Within r2SCAN, Pd2NiGe4 (space group R-3m, No. 166) is found to have a calculated electronic band gap of 0.0 eV. The (1 1 0) surface of Sr2Ca2In2N (space group I41/amd, No. 141) (9.1 Å film) was studied in PBEsol, where its calculated electronic band gap equals 0.0 eV. A nanosheet of InSbS2Se (space group P21/m, No. 11) (2 layers) was studied in HSE06+D3, where its calculated electronic band gap equals 2.1 eV. The (100) surface of CaAl2Se4 (space group I422) (11.2 Å film) was studied in HSE06, where its calculated electronic band gap equals 3.7 eV. A (010) slab of BeZnS2 (about 12 Å thick ({10-10} on the underlying hexagonal axes), with Se for the outermost S) was studied in HSE06, where its calculated electronic band gap equals 3.7 eV. Nb8Rh (space group I4/mmm, No. 139) was studied in HSE06, where its calculated electronic band gap equals 0.0 eV. The (10-11) surface of Li2UN2 (space group P-3m1, No. 164) (10.5 Å film) was studied in SCAN+rVV10, where its calculated electronic band gap equals 0.0 eV. Within HSE06, the (11-20) surface of CrTiSiN (space group R3m, No. 160) (7.2 Å film) is found to have a calculated electronic band gap of 0.0 eV. Within HSEsol, Mn6Ge2P (space group P-62m) is found to have a calculated electronic band gap of 0.0 eV. The (10-10) surface of GdPt2In (space group P63/mmc) (7.9 Å film) was studied in HSE06, where its calculated electronic band gap equals 0.0 eV. Mg2AgGaSe4 (space group I-42m, No. 121) was studied in r2SCAN, where its calculated electronic band gap equals 2.0 eV. Within OFR2, SrCu (space group C2/m, No. 12) is found to have a calculated electronic band gap of 0.0 eV. The (0 0 1) surface of Zr5Ni2 (space group C2/c, No. 15) (9.3 Å film) was studied in r²SCAN+rVV10, where its calculated electronic band gap equals 0.0 eV. Au3TaS4 (space group P-43m) was studied in EV93, where its calculated electronic band gap equals 0.8 eV. Within HSE12, the (0 0 1) surface of La3Au2Si4 (space group C2/m, No. 12) (8.3 Å film) is found to have a calculated electronic band gap of 0.0 eV. Within r2SCAN, the (1 0 0) surface of SrCu2As2 (space group P4/nmm, No. 129) (4.2 Å film) is found to have a calculated electronic band gap of 0.0 eV. Experimentally, bulk SrCu2As2 (I4/mmm) has a band gap of 0 eV (a metal, no gap). Within HSE03, the (1 1 0) surface of Y2NiF8 (space group C2/m, No. 12) (5.5 Å film) is found to have a calculated electronic band gap of 5.9 eV. Within HSE06, Cs3KTa3BiO12 (space group R-3m, No. 166) is found to have a calculated electronic band gap of 1.0 eV. Sc3BiSe4TeS (space group Cm, No. 8) was studied in B3LYP, where its calculated electronic band gap equals 2.3 eV. The (100) surface of MnFeCoNi (space group I-4m2) (6.9 Å film) was studied in HSE06, where its calculated electronic band gap equals 0.0 eV. Within WC, Fe2Rh8PtAuGa4 (space group I4/mmm, No. 139) is found to have a calculated electronic band gap of 0.0 eV. Within optB88-vdW, a (110) slab of YSc2Cu (about 8 Å thick (on the ordered crystal's own axes), with Li for the outermost Sc) is found to have a calculated electronic band gap of 0.0 eV. A (11-20) slab of ordered Ba0.8Ca0.2Te (about 10 Å thick ({110} on the underlying cubic axes), with Pb for the outermost Ba) was studied in HSE06, where its calculated electronic band gap equals 1.4 eV. Within LAK, HfZrPtSe6 (space group Cm, No. 8) is found to have a calculated electronic band gap of 1.0 eV. Cu3AgGa4O8 (space group R-3m, No. 166) was studied in r2SCAN, where its calculated electronic band gap equals 1.1 eV. MgScS2 (space group R-3m, No. 166) was studied in HSE06, where its calculated electronic band gap equals 0.0 eV. Within vdW-DF2, the (1 0 0) surface of Mg2Pd5Al (space group Pbam, No. 55) (13.5 Å film) is found to have a calculated electronic band gap of 0.0 eV. Within HSE06, the (0 1 0) surface of Ca4PBr5 (space group C2/m, No. 12) (4.2 Å film) is found to have a calculated electronic band gap of 2.5 eV. NbRhNi (space group Amm2) was studied in r2SCAN, where its calculated electronic band gap equals 0.0 eV. Within r2SCAN, the (0 0 1) surface of ZrBi (space group P213, No. 198) (5.8 Å film) is found to have a calculated electronic band gap of 0.0 eV. CdAt2 (space group R-3m, No. 166) was studied in LAK, where its calculated electronic band gap equals 1.7 eV. Within HISS, RuPt4Al2 (space group I4mm, No. 107) is found to have a calculated electronic band gap of 0.0 eV.